Calculated properties

## NbPdAu2 (space group P4/mmm)
DFT (r2SCAN) results
average volume of niobium atoms by Bader partitioning: 14.1 Å^3
average volume of palladium atoms by Bader partitioning: 15.6 Å^3
average volume of gold atoms by Bader partitioning: 18.6 Å^3

## AgInO5S (space group C2/c, monoclinic)
DFT (r2SCAN) results
electron band mass: 0.42 m₀

## CoFeO6Sb (space group P-31c, trigonal)
r2SCAN+U results
first-order pressure coefficient of the electronic gap: -12.6 meV/GPa
computed volumetric deformation potential of the energy gap: 2.40 eV
computed derivative of the smallest direct gap with respect to ln V: 2.21 eV
logarithmic derivative of the magnetic moment with respect to volume: 0.12
bulk modulus: 191 GPa

## YRh4Sn (space group F-43m)
DFT (r2SCAN) results
D(EF): 0.78 per eV per atom

## scandium palladium germanide Sc6Pd5Ge (space group P2/m, monoclinic)
DFT (r2SCAN) results
Sc 3d PDOS per atom integrated over occupied states: 1.7
occupied Sc 3d band centre relative to EF: -2.38 eV
Pd 4d PDOS per atom integrated over occupied states: 9.3
occupied Pd 4d band centre relative to EF: -3.61 eV
Ge 4s PDOS per atom integrated over occupied states: 1.5
occupied Ge 4s band centre relative to EF: -8.83 eV

## Ti-Ir-In compound Ti6Ir2In (space group C2/m, monoclinic)
DFT (r2SCAN) results
ε2 at 3 eV excluding the intraband (Drude) term: 16
ε2 at 5 eV excluding the intraband (Drude) term: 11

## Cl6CsCuI2 (space group P-1, triclinic)
r2SCAN+rVV10 results
volume per atom: 30.6 Å^3/atom

## Ba2CaI2O2 (space group I4/mmm, tetragonal)
r2SCAN+rVV10 shifted to the HSE06 gap results
ordinary-ray index of refraction at a wavelength of 589 nm: 2.03
index of refraction along c at a wavelength of 589 nm: 2.05

## lanthanum nickel arsenide La2Ni8As (space group Amm2, orthorhombic)
DFT (r2SCAN) results
As 4s PDOS per atom integrated over occupied states: 1.6
occupied As 4s band centre relative to EF: -12.24 eV
As 4p PDOS per atom integrated over occupied states: 3.8
occupied As 4p band centre relative to EF: -4.55 eV

## V2W3Cr2 (space group R-3m)
DFT (r2SCAN) results
plasma energy: 5.25 eV
Fermi-surface rms average of vF: 6.01 ×10⁵ m/s
λ × ρ0: 11.4 ×10⁻¹⁶ Ω m²
lowest Drude plasma frequency: 4.76 eV
maximum plasma frequency: 5.47 eV
ρλ product along the best axis: 10.5 ×10⁻¹⁶ Ω m²

## Ba-Ca-Mg-Cu compound BaCa2MgCu (space group P4/mmm, tetragonal)
DFT (r2SCAN) results
width of the photon-energy range with hyperbolic dispersion: 0.00 eV
mean imaginary part of the interband dielectric function from 800 to 2500 nm: 29

## A15 IrMo3
DFT (r2SCAN) results
DOS at EF with SOC: 1.03 per eV per atom

## cobalt manganese chromium oxide Co3Mn2Cr3O16 (space group Cm, monoclinic)
r2SCAN+U results
net magnetic moment μ: 0.62 μB per atom

## Cu2CdSnS4 (space group Pmn21)
DFT (r2SCAN) results
first-order pressure coefficient of the electronic gap: 38.8 meV/GPa
computed volumetric deformation potential of the energy gap: -2.75 eV
computed derivative of the smallest direct gap with respect to ln V: -2.75 eV
bulk modulus: 70.8 GPa

## BaLaZrN3 (space group P21/m)
DFT (r2SCAN) results
electron band mass: 0.91 m₀

## potassium cobalt arsenide KCo2As2 (space group I4/mmm, tetragonal)
DFT (r2SCAN) results
remark: metallic, and in good metals electrons carry most of the heat
electronic thermal conductivity κe at 300 K estimated using the Wiedemann-Franz law: 32 W/(m·K)
ratio of bulk modulus to shear modulus: 1.51
longitudinal speed of sound: 4.35 km s⁻¹
transverse wave speed cT: 2.58 km s⁻¹
Debye-averaged speed of sound: 2.86 km s⁻¹
Debye temperature: 318 K
κ_min: 0.74 W/(m·K)
experiment: Debye temperature = 266 K (ThCr2Si2-type body-centred tetragonal, calorimetric, heat capacity)